Simulation summary

Al5PAs2Sb2 (Cm), -2.4% uniaxial strain along [001] by PBE+D3(BJ) → electron effective mass 0.37 mₑ
Mg1 Pb2 Se2 Te1 (P3̄m1, no. 164), +1.6% uniaxial strain parallel to [0001] by PBEsol → a-axis lattice constant 4.211 angstrom, cell length c 10.71 angstrom, mass density 7.312 g cm⁻³, avg. NN distance rNN 2.965 angstrom, smallest first-neighbour distance of lead 3.070 angstrom, distance from Pb to its farthest first-shell neighbor 3.176 angstrom
WMo7N8 (P-6m2), -1% uniaxial strain along [1-100] by PBEsol → elastic strain energy 1.781 meV per atom, axial stress under uniaxial loading (tensile positive) -5.731 GPa
Ge1 Se2 Sn1, sheet by PBE (remark: doubtful) → ionization potential 4.46 eV
hafnium ruthenium silicide (HfRuSi) (F4̄3m, no. 216) by MACE-MPA-0 (machine-learned potential) → frequency of the lowest Γ-point optical mode (negative values denote imaginary frequencies) 130.3 cm-1
Hg2 S7 Se1 Zn6 (P3m1, no. 156), (112̄0) biaxial strain, ε = +1% by PBE → mean atomic volume 22.4 Å³/atom
CdHgS2 (P3m1) by HSE06+D3(BJ) → calculated minimum vertical band gap 1.242 eV
C1 N1 Ta2 (P3m1, no. 156), (0001) biaxial strain, ε = -1% by MACE-MPA-0 (machine-learned potential) → mean atomic volume 12.9 Å³/atom
cadmium mercury zinc telluride (CdHgZn₂Te₄) (Cm, no. 8), +1% uniaxial strain parallel to [010] by PBE → distance from Cd to its farthest first-shell neighbor 2.849 angstrom, average lateral strain -0.295 %
SnGe5Si2 (R3m), -0.75% biaxial strain in the (0001) plane by PET-OMAD-S (machine-learned potential) → mean atomic volume 23.1 Å³/atom
Pb2 S1 Se1 (R3̄m, no. 166), P = 1.5 GPa by PBEsol (remark: without LO-TO splitting) → ω_max(Γ) 195 cm-1
t-HfO₂ by r²SCAN (remark: without LO-TO splitting) → ω_max(Γ) 687 cm-1; vs measured: HfO2 (P21/c): highest zone-centre phonon 773 cm⁻¹ (Raman scattering)
tin molybdenum selenide (SnMoSe₄) (P2₁/m, no. 11) by PBE+D3(BJ) → a-axis lattice constant 6.284 angstrom, lattice parameter b 3.577 angstrom, cell length c 12.18 angstrom, mass density 6.526 g cm⁻³, avg. NN distance rNN 2.612 angstrom, β angle of the conventional unit cell 99.49 °
B2 NiAl (Pm3̄m, no. 221) by CHGNet 0.3.0 (machine-learned potential) → Hill-averaged shear modulus GH 22.51 GPa, Young's modulus E in the Hill approximation 64.50 GPa, C11 167.8 GPa, C12 154.9 GPa, C44 48.48 GPa, ν_VRH 0.432; vs measured: shear modulus 70 GPa (single crystal, aggregate average of measured single-crystal constants), Young's modulus 188 GPa (B2, polycrystal, 298 K, stoichiometric), C11 199 GPa, C12 135.4 GPa (single crystal), C44 113 GPa (β2 (CsCl type), single crystal, 298 K), Poisson's ratio 0.31 (single crystal, aggregate average of measured single-crystal constants)
Se1 Te1 Zn2 (Pm, no. 6), (001) biaxial strain, ε = -0.75% by PET-OMat-S+D3(BJ) (machine-learned potential) → elastic strain energy 0.940 meV per atom, mean biaxial stress (tension positive) -0.833 GPa
TaW₆ intermetallic (I4/mmm, no. 139), (001) biaxial strain, ε = +0.75% by r²SCAN (remark: doubtful) → near-Fermi-level density of states (DOS, window half-width ≈ 0.2 eV) 0.327 states/eV per atom
wurtzite ZnTe, -3% [0001] uniaxial strain, lateral dimensions fixed by PBE (remark: without LO-TO splitting) → ω_max(Γ) 185 cm-1; vs measured: unstrained ZnTe (zinc blende, F-43m): highest zone-centre phonon 177 cm⁻¹ (single crystal, 300 K, off-resonance Raman)
yttrium tantalum oxide (YTaO₄) (P4̄m2, no. 115) by PBE → reciprocal of the direction-averaged inverse hole effective mass 1.349 mₑ
niobium titanium vanadium oxide (NbTiV₂O₈) (Pm, no. 6) by WC → mean atomic volume 10.5 Å³/atom
strontium cobalt manganese oxide (Sr₂CoMnO₅) (P4/mmm, no. 123), +2.4% [001] uniaxial strain, lateral dimensions fixed by PBE → avg. NN distance rNN 2.085 angstrom, smallest first-neighbour distance of oxygen 1.882 angstrom, distance from O to its farthest first-shell neighbor 1.995 angstrom
Ge2 Si2 Ta1 Ti1 (F222, no. 22) by LDA → near-Fermi-level density of states (DOS, window half-width ≈ 0.2 eV) 0.299 states/eV per atom
Cd1 Se1 Sn1 Te1 (C2, no. 5) by PBE → ΔEf -0.35 eV per atom
Li1 O6 P1 Zr2 (P4/mmm, no. 123) by MACE-MPA-0 (machine-learned potential) → ΔEf -2.00 eV per atom
2H-SnS₂ (P3̄m1, no. 164) by PBE+D3 (remark: doubtful: it includes the strain energy of another functional's geometry) → ΔEf -0.48 eV per atom; vs measured: formation enthalpy -153.6 kJ/mol (298 K)
lithium cobalt titanium fluoride (LiCoTi₂F₁₁) (C2/m, no. 12) by PBE+U → mean atomic volume 12.5 Å³/atom
vanadium germanide (VGe₃) (Pm3̄n, no. 223) by PBEsol → a-axis lattice constant 5.015 angstrom, mass density 7.080 g cm⁻³, avg. NN distance rNN 2.581 angstrom, smallest first-neighbour distance of germanium 2.507 angstrom, distance from Ge to its farthest first-shell neighbor 3.071 angstrom
Ba1 Cr1 Nb1 O6 Pb1 (F4̄3m, no. 216) by PBE → maximum local spin moment 2.682 μB
Al2 As3 Ga1 In3 P3 (Cm, no. 8) by PBE → mean atomic volume 25.2 Å³/atom
iron nickel boride (FeNiB₂) (I4̄m2, no. 119), (100) biaxial strain, ε = +1.2% by PBE → mean atomic volume 8.1 Å³/atom
CdZnSe2 (P3m1) by PBEsol → Hill-averaged shear modulus GH 19.64 GPa, Young's modulus E in the Hill approximation 52.81 GPa, energy relative to the R3m phase 3.01 meV per atom, ν_VRH 0.344, polycrystalline longitudinal sound velocity 3.870 km/s
SnZnS2 (P4/mmm) by LDA → mean atomic volume 17.7 Å³/atom
wolframite-type ScTaO₄ by PBEsol → mass density 6.946 g cm⁻³, avg. NN distance rNN 1.954 angstrom, a-axis lattice constant 4.797 angstrom, lattice parameter b 5.671 angstrom, cell length c 5.097 angstrom, β angle of the conventional unit cell 91.42 °